crystal & symmetry & case & method & remark & result & experiment \\
\hline
Na4In3RhSe8 & R-3m & - & r²SCAN & - & energy of formation -0.95 eV per atom & - \\
Se1 Sn1 Te1 Zn1 & Cm & neutral zinc-site vacancy (VZn), 36-atom supercell & vdW-DF3-opt2 & - & calculated widest gap near the Fermi level 0.400 eV; calculated gap between filled and empty levels 0.400 eV & - \\
cuprous aluminum tetrachloride (CuAlCl$_{4}$) & I$\bar{4}$ & - & GGA-PBEsol & - & lattice constant a 5.473 Å; lattice constant c 9.873 Å & - \\
Al4 As3 In1 P2 & I$\bar{4}$m2 & zinc substitutional on indium (ZnIn), 1/5 substitution & r2SCAN+rVV10 & - & substitution energy 0.72 eV & - \\
Nb2 Re1 Se8 W1 & Pmm2 & tellurium substitutional on selenium (TeSe) (site 3 of 4), 1/16 substitution & HSE06+D3(BJ) & doubtful: it includes the strain energy of another functional's geometry & substitution energy 0.48 eV & - \\
ScPdAg & Cmcm & - & GGA-PBEsol & - & bulk modulus 120 GPa & - \\
Ag2 Mo1 Pd9 & P4/mmm & neutral palladium-site vacancy (VPd) (site 2 of 4), 24-atom cell, μ$_{i}$ = μ$_{i}$(pure element) & GGA-PBEsol & - & defect formation energy 1.23 eV & - \\
Zr2FeSi2 & P4/mbm & (100) surface, 6.1 Å film & HSE & doubtful: it includes the strain energy of another functional's geometry & surface energy 2.28 J/m² & - \\
ordered In$_{0.25}$Al$_{0.75}$As & Pmm2 & - & MS2 & - & calculated band gap 1.58 eV & - \\
S2 Se1 Zn3 & P$\bar{4}$m2 & tellurium substitutional on selenium (TeSe), 1/8 substitution & HSE & - & substitution energy 0.83 eV & - \\
(100) Cu2 Ge1 Mg1 Se4 surface & I$\bar{4}$2m & 14.3 Å slab & r2SCAN+D3(BJ) & - & surface energy 0.99 J/m² & - \\
Fe3Ge & Pm-3m & Cd substituting for Fe, 1 in 24 & HSE & doubtful & substitution energy 1.48 eV & - \\
lithium oxide (Li$_{2}$O) & Pnma & phosphorus substitutional on oxygen (PO), 6.25% P-doped & HSE & - & calculated widest gap near the Fermi level 4.017 eV; calculated gap between filled and empty levels 1.676 eV; net spin moment of the cell 1 μB; largest spin moment on one atom 0.331 μB & undoped Li2O (Fm-3m): optical gap = 6.6 eV (optical absorption) \\
Ca2 In3 Rh1 & R$\bar{3}$m & strontium substitutional on calcium (SrCa), 1/8 substitution & GGA-PBEsol & - & density of states within about 0.4 eV of the Fermi level 0.535 states/eV per atom & - \\
MnC2O6 & R-3 & sheet, 4 layers & HSE & - & largest spin moment on one atom 2.818 μB & - \\
(110) Ag1 Gd2 Zn1 surface & P4/mmm & 10.1 Å slab & PBEsol+U+SOC & - & work function 3.28 eV & - \\